{"compound": "Ni2P", "space_group": "Fm-3m, #225", "method": "r2SCAN", "V/N [Å³ per atom]": 12, "measured": "Ni2P (P-62m): volume 11.17 Å³/atom (diffraction)"}
{"compound": "wurtzite CdTe", "space_group": "P63mc", "method": "Stillinger-Weber (force field)", "V/N [Å³ per atom]": 34, "measured": "CdTe (F-43m): volume 34.01 Å³/atom (diffraction)"}
{"compound": "BaSrZrSnO6", "space_group": "F-43m", "system": "+1% biaxial strain in the (001) plane", "method": "PET-MAD-S 1.6 (machine-learned potential)", "V/N [Å³ per atom]": 14}
{"compound": "ordered In0.25Ga0.75Te0.25Se0.75", "space_group": "P3m1, #156", "system": "at 6 GPa", "method": "MACE-MPA-0+D3(BJ) (machine-learned potential)", "V/N [Å³ per atom]": 23}
{"compound": "BaFCl", "space_group": "F-43m", "method": "LDA", "V/N [Å³ per atom]": 25, "measured": "BaFCl (P4/nmm): volume 23.25 Å³/atom (diffraction)"}
{"compound": "TaMo5", "space_group": "P2/m, #10", "method": "EAM (force field)", "V/N [Å³ per atom]": 16}
{"compound": "HfWS5", "space_group": "Pmn21", "system": "at 2.5 GPa", "method": "PET-MAD-S 1.6 (machine-learned potential)", "V/N [Å³ per atom]": 25}
{"compound": "AlBNP", "space_group": "P-6m2, #187", "method": "PBE+D3(BJ)", "V/N [Å³ per atom]": 14}
{"compound": "InGa3Al2N6", "space_group": "R3, #146", "method": "PET-OMAD-S (machine-learned potential)", "V/N [Å³ per atom]": 12}
{"compound": "MoSeTe", "space_group": "P21/m, #11", "system": "+1.6% biaxial strain in the (001) plane", "method": "PBE+D3(BJ)", "V/N [Å³ per atom]": 22}
{"compound": "Fe2NF2Cl", "space_group": "Pmmm, #47", "method": "SevenNet-0 (machine-learned potential)", "remark": "not the ground state", "V/N [Å³ per atom]": 14}
{"compound": "full-Heusler NbFe2Al", "space_group": "Fm-3m", "method": "MACE-MPA-0 (machine-learned potential)", "V/N [Å³ per atom]": 13}